Computed values

DD-RSH-CAM run on monoclinic S5 Te1 Zn6 (space group Cm), uniaxial strain ∥ [010]: -1% finished: theoretical energy gap = 2.16 eV
r2SCAN run on rhombohedral Cs1 La1 S1 Te1 (space group R3m) finished: formation energy = -1.96 eV/atom
PET-OMat-S (machine-learned potential) run on trigonal C1 N1 P2 Ta4 (space group P-3m1) finished: lowest Γ-point phonon frequency excluding acoustic modes (imaginary reported as negative) = 83.04 cm⁻¹
LAK run on tetragonal Br2 Cl1 In1 Mg1 (space group P4/mmm) finished: directionally averaged hole effective mass (harmonic mean) = 0.608 m_e
MACE-MPA-0 (machine-learned potential) run on orthorhombic Au1 Ni5 Sn2 (space group Amm2) finished: cell volume per atom = 13.9 Å³ per atom
PBEsol run on monoclinic Mo1 Ru2 Si4 Ti1 (space group Pm) finished: bulk elastic modulus = 207 GPa
EAM (force field) run on NiAuCu2 (space group R3m) (remark: without LO-TO splitting) finished: highest-frequency Γ mode without LO–TO splitting = 249 cm⁻¹
r2SCAN run on tetragonal Pt2 Zn1 Zr1 (space group P4/mmm) finished: density of states N(E) averaged over approximately EF ± 0.2 eV = 0.636 states/eV per atom, avg. Fermi velocity vF = 4.046 10⁵ m/s
PET-OMat-S (machine-learned potential) run on sphalerite ZnTe finished: direction-averaged lattice contribution to the thermal conductivity at 300 K = 13.64 W/m·K, κl,avg (300 K, no isotope scattering) = 14.04 W/m·K; vs observed: thermal conductivity = 18 W/(m K) (300 K)
r²SCAN+D3(BJ)-ATM run on Lu3ScSe3O4 (space group Amm2), on the lattice of Lu3ScS3O4 (remark: doubtful: the k-mesh, or the interpolation on it, may be too coarse) finished: theoretical direct gap Eg,dir = 1.168 eV
PET-MAD-S 1.6 (machine-learned potential) run on hexagonal Pt3 Sr1 Tl2 (space group P6/mmm) finished: lowest Γ-point phonon frequency excluding acoustic modes (imaginary reported as negative) = -46.83 cm⁻¹
rev-vdW-DF2 run on AlB2-type HfB₂, uniaxial strain ∥ [11-20]: +1.5% (remark: without LO-TO splitting) finished: highest-frequency Γ mode without LO–TO splitting = 797 cm⁻¹
PBEsol run on orthorhombic Al1 Zn3 (space group Imm2) finished: cell volume per atom = 14.9 Å³ per atom
r²SCAN+D3(BJ) run on monoclinic As1 S2 Sc3 Se4 (space group Cm), uniaxial strain ∥ [010]: +1.5% finished: strain energy per atom = 1.645 meV atom⁻¹, stress along the uniaxial loading direction (positive for tension) = 1.539 GPa
r2SCAN run on monoclinic Cu1 Ni1 O2 (space group C2/m), +1% biaxial strain parallel to (001), zero out-of-plane strain (remark: doubtful; without LO-TO splitting) finished: highest-frequency Γ mode without LO–TO splitting = 536 cm⁻¹
HSE06 run on orthorhombic Ba1 Bi1 Cd1 K2 Sb1 (space group I2₁2₁2₁) finished: cell volume per atom = 40.8 Å³ per atom
AM05 run on Hf5Cd (space group P4/mmm), +1% uniaxial strain along [100] finished: cell volume per atom = 21.3 Å³ per atom
LDA run on orthorhombic C1 W1 (space group Cmcm), at the lattice parameters of WB finished: density of states N(E) averaged over approximately EF ± 0.2 eV = 0.445 states/eV per atom, avg. Fermi velocity vF = 6.171 10⁵ m/s
r2SCAN run on LiNbO3-type ZnGeO3 (space group R3c), +2% uniaxial strain along [11-20], other dimensions held finished: low-frequency dielectric constant = 19.5
MACE-MPA-0 (machine-learned potential) run on triclinic Br1 Cl5 In1 Sr2 Tl1 (space group P1) finished: bulk elastic modulus = 18 GPa
HSE06 run on orthorhombic Au2 Cs3 I1 (space group Immm), uniaxial strain ∥ [001]: -1% finished: theoretical energy gap = 3.25 eV
BLYP run on MgGa2 (space group P6/mmm) (remark: doubtful) finished: avg. Fermi velocity vF = 11.66 10⁵ m/s
PBEsol+SOC run on ScInS3 (space group P21/m) finished: theoretical direct gap Eg,dir = 1.760 eV
PBEsol run on rhombohedral Pb2 Se1 Sn2 Te3 (space group R-3m) finished: bulk elastic modulus = 48 GPa
HSEsol run on L12 AgCu₃ (space group Pm-3m), at the lattice parameters of PdCu₃ (remark: doubtful) finished: avg. Fermi velocity vF = 10.50 10⁵ m/s
HSE06 run on cubic Ag1 Ni1 V6 (space group Pm-3) finished: lowest Γ-point phonon frequency excluding acoustic modes (imaginary reported as negative) = -56.86 cm⁻¹
LDA run on Ta2NbN3 (space group P-62c) finished: density of states N(E) averaged over approximately EF ± 0.4 eV = 0.124 states/eV per atom
rVV10 run on Na3Sr3AsSb2 (space group P-62m) finished: formation energy = -0.87 eV/atom
SevenNet-0 (machine-learned potential) run on Pd2Ni4Zn5Cd (space group I4/mmm) finished: formation energy = -0.30 eV/atom
HSE06 run on tetragonal Ag3 Sc2 (space group I4/mmm), 10 GPa finished: cell volume per atom = 17.7 Å³ per atom
r2SCAN run on monoclinic B4 N3 P1 (space group Cm), -1.5% (001) biaxial strain finished: maximum distance from N to its first-shell neighbors = 1.707 Å, strain component in the direction normal to (001) = 0.590 %
PET-OMAD-S (machine-learned potential) run on MgAu6In (space group P-6m2) finished: formation energy = -0.27 eV/atom